{"compound": "SO2", "space_group": "Aea2, no. 41", "lab value": "volume = 18.45 Å³/atom (143 K, diffraction)", "method": "rev-vdW-DF2", "mean atomic volume [Å3/atom]": 17.8}
{"compound": "CeIrSb", "space_group": "P3m1, no. 156", "method": "r2SCAN meta-GGA", "mean atomic volume [Å3/atom]": 23.2}
{"compound": "RaPt2", "space_group": "Fd-3m, no. 227", "method": "r2SCAN meta-GGA", "mean atomic volume [Å3/atom]": 22.3}
{"compound": "TlH2PO3", "space_group": "P1, no. 1", "lab value": "TlH2PO3 (Pna21): volume = 14.14 Å³/atom (150 K, diffraction)", "method": "r²SCAN+rVV10", "mean atomic volume [Å3/atom]": 13.7}
{"compound": "Tc7Ge", "space_group": "P-6m2", "method": "r2SCAN meta-GGA", "mean atomic volume [Å3/atom]": 14.2}
{"compound": "Rb2GeI2Br2", "space_group": "I4/mmm, no. 139", "method": "r²SCAN+rVV10", "mean atomic volume [Å3/atom]": 38.3}
{"compound": "Li2PdCu", "space_group": "P-6m2, no. 187", "method": "r2SCAN meta-GGA", "mean atomic volume [Å3/atom]": 13.3}
{"compound": "CaPdP", "space_group": "P-6m2, no. 187", "method": "DFT (PBEsol)", "mean atomic volume [Å3/atom]": 19.3}
{"compound": "LaMgAl", "space_group": "Imma, no. 74", "method": "r²SCAN+rVV10", "mean atomic volume [Å3/atom]": 24.6}
{"compound": "Be3AlN3", "space_group": "R3m, no. 160", "method": "r2SCAN meta-GGA", "mean atomic volume [Å3/atom]": 7.9}
{"compound": "PtB", "space_group": "P6_3/mmc, no. 194", "lab value": "volume = 9.91 Å³/atom (diffraction)", "method": "DFT (PBEsol)", "mean atomic volume [Å3/atom]": 10.8}
{"compound": "Ba2Nb3SbO12", "space_group": "P1, no. 1", "method": "r2SCAN meta-GGA", "mean atomic volume [Å3/atom]": 13.9}